Compound  Space group  System  Method  Remark  ω_max(Γ) [cm^-1]  expt.
KInC2O6  R-3  -0.8% biaxial strain in the (0001) plane  DFT (r2SCAN)  without LO-TO splitting  1418  -
SSe2TeZn4  Pmm2, orthorhombic  -  Stillinger-Weber (force field)  without LO-TO splitting  428  -
ordered Mo0.375W0.625  Pmm2, orthorhombic  -  DFT (PBEsol)  without LO-TO splitting  280  -
PbSSeSn  Pmm2, orthorhombic  +3% biaxial strain in the (100) plane, other dimensions held  DFT (r2SCAN)  without LO-TO splitting  211  -
Be3CdSeTe3  Amm2, orthorhombic  -  PET-OMat-S+D3(BJ) (machine-learned potential)  without LO-TO splitting  515  -
Cd3N2 (cadmium nitride)  P-3m1, trigonal  -  hybrid DFT (HSE06)  without LO-TO splitting  340  -
Al2AsSb  Pmn21  at 4.5 GPa  DFT (r2SCAN)  without LO-TO splitting  386  -
rock-salt MgS  Fm-3m  -  DFT (r2SCAN)  without LO-TO splitting  239  highest zone-centre phonon 240 cm⁻¹ (infrared spectroscopy)
AlPbP (aluminum lead phosphide)  P3m1, trigonal  -  DFT (PBEsol)  without LO-TO splitting  455  -
HfPt2S2Se4  Cm, monoclinic  -  PET-OMAD-S+D3(BJ) (machine-learned potential)  doubtful: it relaxed to a cell whose proportions differ from the given one's by over 8%; without LO-TO splitting  350  -
BrHIY  P63mc, hexagonal  -  MACE-MPA-0+D3(BJ) (machine-learned potential)  without LO-TO splitting  978  -
Al2BeN4Si  I-42m, tetragonal  -  SevenNet-0 (machine-learned potential)  without LO-TO splitting  775  -
Cu2Ga2Se3Te  C2, monoclinic  -  DFT (LDA)  without LO-TO splitting  247  -
CaGa2O4  P21/m  -  DFT (r2SCAN)  without LO-TO splitting  673  -
rock-salt CTa  -  -0.5% biaxial strain in the (110) plane  PET-OMat-S (machine-learned potential)  without LO-TO splitting  534  -
LaRu2In2C (lanthanum ruthenium indium carbide)  P4/mmm, tetragonal  -  hybrid DFT (HSE06)  without LO-TO splitting  376  -
FLiRb2Te  P4/mmm, tetragonal  -  SevenNet-l3i5 (machine-learned potential)  without LO-TO splitting  207  -
AsGaInP  P3m1, trigonal  -  WC  without LO-TO splitting  344  -
In4Te2SeS  R3m  -  HSE06+D3  without LO-TO splitting  240  -
La-Al compound La3Al  Pm-3m, cubic  -  DFT (PBEsol)  without LO-TO splitting  157  -
TaNb3As2P2  Cm  -3.6% biaxial strain in the (001) plane, other dimensions held  DFT (PBEsol)  without LO-TO splitting  448  -
open-framework Si (Si24)  -  +1% biaxial strain in the (010) plane  DFT (r2SCAN)  without LO-TO splitting  526  unstrained Si (diamond cubic, Fd-3m): highest zone-centre phonon 520.4 cm⁻¹ (Raman spectroscopy)
Hf-Mo-Ni compound Hf2MoNi  P4/mmm, tetragonal  -  DFT (PBEsol)  doubtful: differences from other cells or methods may come from unequal k-meshes, smearings or other settings; without LO-TO splitting  201  -
CuO (copper oxide)  P42/mmc, tetragonal  on the lattice of AgO  BEEF-vdW  without LO-TO splitting  309  unstrained CuO (monoclinic tenorite, C2/c): highest zone-centre phonon 633.5 cm⁻¹ (powder, in situ Raman)